Calculated properties

At the PBE level, a neutral Sb vacancy in Li3Sb [Fm-3m] (32-atom cell) shows a mean outward displacement of first-shell atoms from the defect site of -0.073 angstrom and a maximum host-atom displacement of 0.173 angstrom. At the PBE+D3(BJ) level, Bi₂Te₃ [C2/m] shows an a of 7.597 angstrom, a unit cell dimension b of 4.375 angstrom, a lattice parameter c of 10.54 angstrom, a D_calc of 7.807 g cm⁻³, a mean NN distance of 3.099 angstrom and a mean separation ⟨d⟩ between bismuth and its 6 closest neighbors of 3.153 angstrom. In the lab, Bi2Te3 (rhombohedral, R-3m) shows a density of 7.85 g/cm³. According to PET-OMat-S (machine-learned potential), a neutral Sc antisite on the In site in InSc₂N₃ [Immm] (30-atom cell, from the pure elements) has a ΔE_f of -4.66 eV. At the r2SCAN level, chromatite (CrCaO₄) shows a mean atomic volume of 13.8 Å³/atom. Experiment gives it a volume of 13.89 Å³/atom (diffraction). According to PBE, CdGeSn₄S₃Se₃ [P2/m] (remark: doubtful: it includes the strain energy of another functional's geometry) has an alloy formation enthalpy from the P2/m parent compounds Cd₂Sn₄S₃Se₃ and Ge₂Sn₄S₃Se₃ of 3.241 meV atom⁻¹. According to PBE+D3(BJ), In4TeSe2S [Pm] has a mean separation ⟨d⟩ between selenium and its 3 closest neighbors of 2.667 angstrom and a mean separation ⟨d⟩ between tellurium and its 3 closest neighbors of 2.815 angstrom. At the LDA level, the (11-20) surface of LaHg2 [P6/mmm] (7.5 Å film) shows a N(E) within ~0.2 eV of E_F of 0.834 states/eV per atom. According to r2SCAN+D3(BJ), W₃NbS₈ [Pm] has an E_form of -0.88 eV atom⁻¹. At the PBE level, a (110) slab of β-tin Si [I4₁/amd] (6.8 Å film) shows a theoretical E_gap of 0.00 eV. In the lab, bulk Si (cubic, Fd-3m) shows a band gap of 1.09 eV (300 K). At the PBE level, Al replacing Ti (site 2 of 2) in TiSiO₄ [P2] (1 in 6) shows an a of 5.931 angstrom, a unit cell dimension b of 5.428 angstrom, a lattice parameter c of 9.347 angstrom, an average nearest-neighbor distance at the 4-coordinate dopant site of 1.756 angstrom and a relative change in volume per atom of 0.203 %. At the PBE level, CoNiAl2 [Cmcm] shows an a of 5.692 angstrom, a unit cell dimension b of 8.178 angstrom, a lattice parameter c of 4.087 angstrom, a D_calc of 5.991 g cm⁻³, a mean NN distance of 2.468 angstrom and a separation of the closest pair of atoms of 2.466 angstrom. According to PBE, Cu₂SrO₃ [Cmmm] (remark: doubtful) has a lattice parameter c of 3.580 angstrom. As measured, it has a = 3.931, b = 11.563, c = 3.493 Å (powder, diffraction, on the paper's own axes).